Simulation summary

With HSE06, we obtain for Rb₂PoBr₆ (space group Fm-3m) a computed smallest direct gap of 3.605 eV. Calculations on CaPd₁₂ (space group P6/mmm) with GAM yield a density of states within about 0.4 eV of the Fermi level of 1.471 states/eV per atom. Calculations on Ru (space group R-3m) with PBEsol yield a volume of 13.4 Å³/atom. In experiments on Ru (P63/mmc), the volume is 13.55 Å³/atom (diffraction). Calculations on a Pb substitutional on Bi (Pb_Bi) in Sc₂Zr₂BiAs (space group I4mm) (1 in 5) with SOGGA yield a density of states within about 0.4 eV of the Fermi level of 0.879 states/eV per atom. With PBEsol, we obtain for Ga₆AlInAs₇Sb (space group Cm) an energy of mixing from Ga6Al2As7Sb and Ga6In2As7Sb in the Cm structure of 1.417 meV/atom. With PBEsol+SOC, we obtain for the half-Heusler MnRhSb(110) surface (4.2 Å film) (remark: doubtful: it includes the strain energy of another functional's geometry) a surface energy of 1.34 J/m2. With r²SCAN, we obtain for a neutral O interstitial defect (Oᵢ) in Mg₅CuZn₄ (space group P4/mmm) (40-atom cell, from the pure elements) a formation energy of -3.32 eV. With r2SCAN+D3(BJ)-ATM, we obtain for the (100) surface of Sr2AgAl (space group P21/m) (11.9 Å film) a density of states within about 0.2 eV of the Fermi level of 0.651 states/eV per atom. With r²SCAN, we obtain for Au₂Ag₇Sn₃ (space group Amm2) (remark: doubtful) a density of states within about 0.4 eV of the Fermi level of 0.301 states/eV per atom. With LDA, we obtain for the MgYSn₂(100) surface (space group I4/mmm) (9.0 Å film) (remark: doubtful) a density of states within about 0.2 eV of the Fermi level of 0.702 states/eV per atom. Calculations on the LiBi₃O₄At₂(110) surface (space group Amm2) (7.9 Å film) with HSE06 yield an ionization energy of 4.77 eV. Calculations on BaSrUNiO₆ (space group F-43m) with r²SCAN yield a volume of 14.1 Å³/atom.